Calculated properties

According to DFT-r2SCAN, Al2MoPt (space group P4/mmm) has a lattice parameter along the a axis of 4.167 Å, a unit cell dimension c of 3.360 Å, a ρ of 9.820 g/cc, a mean NN distance of 2.676 Å, a shortest Pt nearest-neighbour distance of 2.676 Å and a d_max from Pt to its first coordination shell of 3.360 Å.
According to DFT-PBEsol, wurtzite HgTe (space group P63mc) (remark: without LO-TO splitting) has a highest optical phonon frequency at Γ of 136 cm-1. Measurements on HgTe (zinc blende, F-43m) find a highest zone-centre phonon of 116 cm⁻¹ (film, 1.5 K, resonant Raman scattering).
At the DFT-PBEsol level, La2NaNbO6 (space group R3) shows a me* of 2.44 m0.
According to DFT-PBEsol, CuMgSe2 (space group Cm) has a density of states N(E) averaged over approximately EF ± 0.2 eV of 0.586 states/eV per atom.
At the optB88-vdW level, CdHg4SeS2Te2 (space group Cm) shows an enthalpy of formation of -0.33 eV per atom.
According to PBEsol+D3, rocksalt MgSe (uniaxially strained by -2.25% along [111], zero transverse strain) has a computed band gap of 1.77 eV. As measured, unstrained MgSe (zinc blende, F-43m) has a band gap of 4.05 eV (300 K).
At the PET-OMat-S (machine-learned potential) level, Ag2AuHf3Zn6 (space group Immm) shows a bulk modulus B0 of 109 GPa.
According to LDA+U, ordered Mg0.5Cd0.25Zn0.25Te (space group P-4m2) ((110)-plane biaxial strain: +3%, cell clamped out of plane) (remark: doubtful) has an average high-frequency dielectric constant of 7.207 and a directionally averaged long-wavelength refractive index of 2.684.
According to PET-MAD-S 1.6 (machine-learned potential), ordered La2P0.5Sb0.5Bi (space group P2/m) has a bulk modulus B0 of 47 GPa.
According to DFT-HSE06, zincblende InSb (at 1 gigapascals) has a computed smallest direct gap of 0.443 eV. In the lab, InSb (sphalerite, F-43m) at ambient pressure shows a band gap of 0.17 eV (300 K, direct).
At the DFT-r2SCAN level, Ag2In2SbSn (space group P4mm) shows an enthalpy of formation of 0.05 eV per atom.
At the DFT-PBEsol level, O3Y2 (space group P63/mmc) shows a cell volume per atom of 14.9 Å3/atom. In the lab, O3Y2 (Ia-3) shows a volume of 14.91 Å³/atom (diffraction).
At the DFT-PBEsol level, GeRhTa (space group F-43m) shows a cell volume per atom of 17.2 Å3/atom.
At the DFT-HSE06 level, ordered Sc3Al0.5Ga0.5N (space group Fm-3m) (remark: without LO-TO splitting) shows a highest optical phonon frequency at Γ of 521 cm-1.
At the SG4 level, AgRbS4Sb2 (space group C2) (remark: without LO-TO splitting) shows a highest optical phonon frequency at Γ of 352 cm-1.
According to DFT-r2SCAN, Sn9Si (space group R3m) (+2% biaxial strain in the (0001) plane) has a lattice strain perpendicular to the (0001) planes of -0.924 %.